First-principles data

When the (001) surface of Pd2Ga [Pnma] (15.6 Å film) is calculated with PET-OMAD-S (machine-learned potential), the surface energy is 1.61 J/m².

When BiOI (P4/nmm) is measured, the volume is 24.34 Å³/atom (295 K, diffraction). We ran rev-vdW-DF2 on matlockite-type BiOI and found that its cell volume per atom is 24.7 Å³/atom.